DFT results

Ag2SnSTeSe (Cc) by DFT (r2SCAN) -> calculated bandgap energy 0.24 eV
rhombohedral LaGaO3 (R-3c) by MACE-MPA-0 (machine-learned potential) -> average volume per atom 12.1 Å³ per atom; vs experimental value: volume = 11.91 Å³/atom (diffraction)
BeAgVO$_4$ (I$\bar{4}$, tetragonal) by DFT (PBEsol) -> orientationally averaged refractive index in the long-wavelength limit 2.154
Zr3Sc3Ru2Pt4 (I4/mmm) by DFT (PBEsol) (remark: doubtful) -> mixing enthalpy with respect to P4/mmm Sc$_3$RuPt$_2$ and P4/mmm Zr$_3$RuPt$_2$ -9.435 meV per atom
Zr2PtAu (P4/mmm) by DFT (PBEsol) -> c$_{44}$ 81.97 GPa, direction-averaged Drude plasma frequency 6.919 eV, intraband plasma energy for polarisation parallel to the basal plane 7.131 eV, bare c-axis plasma frequency ω$_p$,c 6.475 eV, orientation-averaged ρλ product 6.141 10⁻¹⁶ Ω m², ρλ perpendicular to the c-axis 5.676 10⁻¹⁶ Ω m²
SrCaZnTeO$_6$ (Cm, monoclinic) by r2SCAN+D3(BJ)-ATM (remark: doubtful: it includes the strain energy of another functional's geometry) -> enthalpy of formation -2.27 eV/atom
zinc-blende gallium nitride (F$\bar{4}$3m, cubic) by HSE06+BSE -> index of refraction at 589 nm (excitons included) 2.549; vs experimental value: refractive index = 2.5 (zincblende, at 413 nm)
BeAg2TiS4 (I-42m, #121), under uniaxial strain of -1% in the [100] direction by PET-OMat-S (machine-learned potential) -> energy difference ΔE with respect to the unstrained lattice 0.227 meV per atom, uniaxial stress (+ tensile, − compressive) -0.360 GPa
LaFeGe (I4$_1$md, tetragonal) by hybrid DFT (HSE06) (remark: not the ground state) -> largest on-site spin moment 3.345 Bohr magnetons
Ga3AlN2P2 (P3m1), +1.5% uniaxial strain along [11-20], other dimensions held by DFT (LDA) -> density of states N(E) averaged over approximately E$_F$ ± 0.2 eV 0.088 states/eV per atom
InAlTe$_3$ (C2/m, monoclinic) by r2SCAN+D3(BJ) (remark: without LO-TO splitting) -> highest optical phonon frequency at Γ 334 cm^-1
LaPtSbO6 (P312), -0.8% biaxial strain in the (0001) plane by DFT (PBEsol) -> minimum optical phonon frequency ω$_{min}$ at the Γ point (imaginary modes negative) 120.1 cm^-1, relative permittivity ε$_r$ (electronic contribution, averaged over directions) 4.944, orientationally averaged refractive index in the long-wavelength limit 2.224, extraordinary minus ordinary refractive index -0.210